Calculated properties

According to r²SCAN+U, FeVO4 [I41md] has a largest atomic moment of 3.93 μB, a magnetisation of 0.00 T and a lead of parallel spins over the best other order of -71.2 meV per magnetic atom. In the lab, FeVO4 (P-1) shows an ordered moment of 4.51 μB (for Fe, the largest of three sites, along the ellipse's major axis, at 2 K, by neutron diffraction).
At the PBEsol level, ThAlGa3BaN6 [P1, no. 1] (remark: without LO-TO splitting) shows a top optical phonon of 802 cm⁻¹.
According to r2SCAN, U4PdGa12 [Im-3m] has a net moment of 0.00 μB per atom.
According to Boltzmann equation in r²SCAN+U, NiO2 [Fd-3m, no. 227] (temperature: 300) has a mean lattice thermal conductivity in r2SCAN+U at 300 K of 96.0 W/(m K), a lattice thermal conductivity in its worst direction at 300 K by the Boltzmann equation in r2SCAN+U of 96.03 W/(m K), a ratio of the best direction's lattice thermal conductivity to the worst's at 300 K by the Boltzmann equation in r2SCAN+U of 1.00, a mean width of the phonons, as a share of their frequency, at 300 K by the Boltzmann equation in r2SCAN+U of 0.20 % and a share of the lattice thermal conductivity that is tunnelling between modes at 300 K by the Boltzmann equation in r2SCAN+U of 1.00 %.
At the Boltzmann equation in r²SCAN+rVV10 level, HfGeO4 [I4_1/a, no. 88] (temperature: 300) shows a mean lattice thermal conductivity at 300 K by the Boltzmann equation in r2SCAN of 13.06 W/(m K), a lattice thermal conductivity in r2SCAN with dispersion forces at 300 K in the worst direction of 10.4 W/(m K), a ratio of the best direction's lattice thermal conductivity to the worst's at 300 K by the Boltzmann equation in r2SCAN of 1.38, a mean width of the phonons, as a share of their frequency, at 300 K by the Boltzmann equation in r2SCAN of 1.00 % and a share of the lattice thermal conductivity that is tunnelling between modes at 300 K by the Boltzmann equation in r2SCAN of 3.00 %.
At the r2SCAN level, Ir2BaB2 [I4/mmm, no. 139] shows a net moment of 0.00 μB per atom.
According to Boltzmann equation in PET-MAD, on a structure that the potential relaxed and DFT didn't, SnIn2CdP4 [Pmm2, no. 25] (temperature: 300) has a lattice thermal conductivity in its best direction at 300 K by the Boltzmann equation in a learned potential of 21.00 W/(m K), a lattice thermal conductivity in its worst direction at 300 K by the Boltzmann equation in a learned potential of 17.47 W/(m K), a ratio of the best direction's lattice thermal conductivity to the worst's at 300 K by the Boltzmann equation in a learned potential of 1.20, a mean lattice thermal conductivity with one isotope of each element at 300 K by the Boltzmann equation in a learned potential of 19.36 W/(m K), a mean width of the phonons, as a share of their frequency, at 300 K by the Boltzmann equation in a learned potential of 0.53 % and a share of the lattice thermal conductivity that is tunnelling between modes at 300 K by the Boltzmann equation in a learned potential of 0.29 %.
According to r2SCAN, Sn2OIF [P2_1/c, no. 14] has a bulk modulus of 8 GPa.
At the r2SCAN level, GaCs3OS2 (11-1) [P2_1/c, no. 14] shows a surface energy of 0.22 J/m².
At the r²SCAN with the RPA's correction level, a neutral N vacancy in wurtzite AlN [P63mc] shows an energy of a vacancy of the most electronegative element with the RPA's correction of 6.69 eV.
At the r²SCAN0 level, Rb2HfO3 [Cmcm] (remark: without LO-TO splitting) shows a top optical phonon of 746 cm⁻¹.
At the anisotropic Eliashberg theory in r²SCAN level, rock salt ScSe (spin-orbit: if heavy) shows a superconducting temperature by anisotropic Eliashberg theory in r2SCAN, with any correction for spin-orbit coupling of 10.8 K.